Calculated properties

α′-gallium(III) sulfide (Cc) was studied in HSE06 (remark: without LO-TO splitting), where its highest Γ-point phonon frequency equals 409 cm⁻¹. As measured, it has a highest zone-centre phonon of 411 cm⁻¹ (powder, infrared spectroscopy).